Simulation summary

VHfS4 (No. 82) ((110)-layered antiferromagnetic order) was studied in r²SCAN, where its magnetic moment equals 0.00 μB/atom.
Within HSE06+D3, α-oxygen (pressurized to 4.5 GPa) is found to have a magnetic moment of 1.00 μB/atom.
Nb7Co (No. 229) was studied in HISS, where its magnetic moment equals 0.07 μB/atom.
In the lab, MnPt3 (Pm-3m) shows a net moment of 1.01 μB/atom (give or take 0.08, on a bulk sample). Within revTPSS, Cu3Au-type MnPt3 is found to have a magnetic moment of 1.07 μB/atom.
Cs2CuNiCl6 (No. 164) was studied in HSE, where its magnetic moment equals 0.30 μB/atom.
Within MVS, Mn2CoCd (No. 216) (remark: not the ground state) is found to have a magnetic moment of 2.18 μB/atom.
Within r²SCAN, CuMnO2 (No. 2) (+1% [100] uniaxial strain) is found to have a magnetic moment of 0.00 μB/atom.
Within r2SCAN+SOC, CaMnF6 (No. 12) is found to have a magnetic moment of 0.37 μB/atom.
Within r²SCAN, RuFeZn4 (Pmmm) is found to have a magnetic moment of 0.37 μB/atom.
HoMg2 (Fd-3m) was studied in PBEsol+SOC, where its magnetic moment equals 1.15 μB/atom.
U2OsC2 (No. 139) ((001)-plane biaxial strain: +3.6%) was studied in LDA, where its magnetic moment equals 0.00 μB/atom.
Within LDA, LaFeAl2O6 (No. 123) (remark: not the ground state) is found to have a magnetic moment of 0.50 μB/atom.
Within GGA-PBEsol, Rh3Ni2Cu (No. 156) is found to have a magnetic moment of 0.34 μB/atom.
NbMnRuGa (F-43m) was studied in LDA (VWN), where its magnetic moment equals 0.21 μB/atom.
Within GGA-PBEsol, NaLi2MoO4 (P-421m) is found to have a magnetic moment of 0.09 μB/atom.
IrCo4Pt2 (No. 160) was studied in GGA-PBEsol, where its magnetic moment equals 1.03 μB/atom.
Within GGA-PBEsol, MnGaAl2 (No. 139) is found to have a magnetic moment of 0.46 μB/atom.
Ag2MnSiSe4 (I-4) was studied in PBEsol+SOC, where its magnetic moment equals 0.00 μB/atom.
CaCoSb2 (P4/nmm) (at 8 GPa) was studied in r²SCAN, where its magnetic moment equals 0.20 μB/atom.
Within vdW-DF2, YCu2O4 (No. 88) ((001)-plane biaxial strain: +3%) is found to have a magnetic moment of 0.13 μB/atom.
Within LDA, CdMnTe2 (No. 8) ((001)-plane biaxial strain: +2%) is found to have a magnetic moment of 0.00 μB/atom.
MnSn3O8 (No. 166) (using the MnPt3O8 cell parameters) was studied in HSE, where its magnetic moment equals 0.25 μB/atom.
Within GGA-PBEsol, CaMg2MnSe4 (No. 69) (remark: doubtful: it relaxed to a cell whose proportions differ from the given one's by over 8%) is found to have a magnetic moment of 0.00 μB/atom.
ReNiSn (P-43m) (at 20 GPa) was studied in LDA (VWN), where its magnetic moment equals 0.00 μB/atom.